Computed values

| compound | space group | system | theory | remark | result | measured |
|---|---|---|---|---|---|---|
| Ta2Nb2WC5 | Imm2, orthorhombic | - | BLYP | - | near-Fermi-level density of states (DOS, window half-width ≈ 0.2 eV) 0.405 states/eV per atom | - |
| K2PbZnAs2 | P-6m2 | - | GGA-PBEsol | doubtful | near-Fermi-level density of states (DOS, window half-width ≈ 0.2 eV) 0.380 states/eV per atom | - |
| Ni3Sn4 | C2/m, monoclinic | uniaxial [010] strain of +1% | LDA | - | near-Fermi-level density of states (DOS, window half-width ≈ 0.2 eV) 0.461 states/eV per atom | - |
| A15 Mo3Al | - | (001)-plane biaxial strain: +2.4% | GGA-PBEsol | - | near-Fermi-level density of states (DOS, window half-width ≈ 0.2 eV) 0.458 states/eV per atom; E_strained − E_unstrained 25.36 meV per atom; mean in-plane stress σ_∥ (positive = tensile) 11.02 GPa | - |
| SrBiNO2 | I4/mcm, tetragonal | P = 7.5 GPa | r²SCAN | doubtful | near-Fermi-level density of states (DOS, window half-width ≈ 0.2 eV) 0.261 states/eV per atom | - |
| Nb2CuAl | Pmmm | +2% biaxial strain in the (001) plane | LDA (VWN) | - | near-Fermi-level density of states (DOS, window half-width ≈ 0.2 eV) 0.700 states/eV per atom; Fermi-surface average of v_F 3.675 10⁵ m/s | - |
| TaSe2 (tantalum diselenide) | P6_3/mmc, hexagonal | in the TaS2 lattice | LDA (VWN) | - | near-Fermi-level density of states (DOS, window half-width ≈ 0.2 eV) 0.648 states/eV per atom | - |
| Mg2Ag3In3 | P-6m2, hexagonal | (0001)-plane biaxial strain: +1.2% | GGA-PBEsol | - | near-Fermi-level density of states (DOS, window half-width ≈ 0.2 eV) 0.299 states/eV per atom | - |
| ordered Hf0.25Ti0.75Si | Pm, monoclinic | - | GGA-PBEsol | - | near-Fermi-level density of states (DOS, window half-width ≈ 0.2 eV) 0.288 states/eV per atom | - |
| PdTa2S3Se3 | - | ultrathin sheet | GGA-PBE | - | near-Fermi-level density of states (DOS, window half-width ≈ 0.2 eV) 0.145 states/eV per atom | - |
| CuAsTe2 | R-3m, rhombohedral | - | MS2 | - | near-Fermi-level density of states (DOS, window half-width ≈ 0.2 eV) 0.382 states/eV per atom | - |
| VNbSe4 | Cmmm, orthorhombic | - | r²SCAN | - | near-Fermi-level density of states (DOS, window half-width ≈ 0.2 eV) 0.522 states/eV per atom; electron spin polarization in an energy window around E_F 55.24 %; largest local magnetic moment (spin contribution) 1.527 Bohr magnetons | - |
| RuPtNi2Ge4 | Pm, monoclinic | (010)-plane biaxial strain: -0.75% | GGA-PBEsol | - | near-Fermi-level density of states (DOS, window half-width ≈ 0.2 eV) 0.393 states/eV per atom | - |
| BiVSe4 | P-6m2, hexagonal | (0001) in-plane biaxial strain of +1.5%, no out-of-plane cell relaxation | PBE+D3(BJ) | - | near-Fermi-level density of states (DOS, window half-width ≈ 0.2 eV) 0.528 states/eV per atom; electron spin polarization in an energy window around E_F 6.55 %; largest local magnetic moment (spin contribution) 1.027 Bohr magnetons; E_strained − E_unstrained 3.284 meV per atom; mean in-plane stress σ_∥ (positive = tensile) 1.472 GPa | - |
| TaO2 (tantalum dioxide) | P4_2/mnm, tetragonal | in the HfO2 lattice | GGA-PBEsol | - | near-Fermi-level density of states (DOS, window half-width ≈ 0.2 eV) 0.680 states/eV per atom | - |
| LaMgGa | P-6m2, hexagonal | - | rSCAN | - | near-Fermi-level density of states (DOS, window half-width ≈ 0.2 eV) 0.869 states/eV per atom; Fermi-surface average of v_F 3.224 10⁵ m/s | - |
| Ta3VC4 | Pmmm | on the lattice of Ta3NbC4 | r²SCAN | - | near-Fermi-level density of states (DOS, window half-width ≈ 0.2 eV) 0.406 states/eV per atom | - |
| Si2CGe | P3m1, trigonal | P = 4 GPa | GFN1-xTB (tight binding) | - | near-Fermi-level density of states (DOS, window half-width ≈ 0.2 eV) 0.060 states/eV per atom | - |
| L12 Ni3Ge | Pm-3m | - | r2SCAN+rVV10 | - | near-Fermi-level density of states (DOS, window half-width ≈ 0.2 eV) 0.576 states/eV per atom; Fermi-surface average of v_F 1.516 10⁵ m/s; G_Hill 101.0 GPa; Hill-averaged Young's modulus 263.1 GPa; elastic stiffness constant C11 320.9 GPa; elastic stiffness constant C12 172.7 GPa | C11 = 263 GPa (L12), C12 = 143 GPa (single crystal) |
| hexagonal Ag2O | P-3m1 | +4.5% biaxial strain in the (0001) plane | GGA-PBEsol | - | near-Fermi-level density of states (DOS, window half-width ≈ 0.2 eV) 0.567 states/eV per atom; Fermi-surface average of v_F 4.127 10⁵ m/s; E_strained − E_unstrained 11.46 meV per atom; mean in-plane stress σ_∥ (positive = tensile) 2.834 GPa | - |
| ordered Hf0.75Zr0.25N | C2/m, monoclinic | uniaxial [001] strain of -2% | rev-vdW-DF2 | - | near-Fermi-level density of states (DOS, window half-width ≈ 0.2 eV) 0.289 states/eV per atom | - |
| Ga2Se2Te | R3m | - | r2SCAN+D3(BJ) | - | near-Fermi-level density of states (DOS, window half-width ≈ 0.2 eV) 0.260 states/eV per atom | - |
| PtAl7 | Cmmm, orthorhombic | - | LDA | doubtful: the k-mesh, or the interpolation on it, may be too coarse | near-Fermi-level density of states (DOS, window half-width ≈ 0.2 eV) 0.360 states/eV per atom | - |
| Ni3AgCuIn | P-6m2, hexagonal | - | GGA-PBEsol | doubtful | near-Fermi-level density of states (DOS, window half-width ≈ 0.2 eV) 0.644 states/eV per atom | - |